crystal & space group & system & theory & result & lab value \\
\hline
bcc Fe & Im-3m & (001) surface, 5.6 Å film & optB88-vdW & work function Φ 4.32 eV & work function 4.67 eV ((001) face) \\
ordered BaI1.25Cl0.75 & #6 & - & LDA & enthalpy of formation -2.43 eV per atom & - \\
ScBi2FeO6 & R3 & Ti substituting for Fe, 1 in 4 & PBE & net spin magnetization integrated over the cell 14 μ_B; maximum atom-resolved spin moment 3.844 μ_B & - \\
VMnB2 & #38 & - & MACE-MPA-0 (machine-learned potential) & K0 232 GPa & - \\